Benchmark for C6H7BrO4 (P21)

Volume
- lab: 10.81 Å³/atom (173 K, diffraction)
- calculated, r2SCAN+rVV10: 10.15 Å³/atom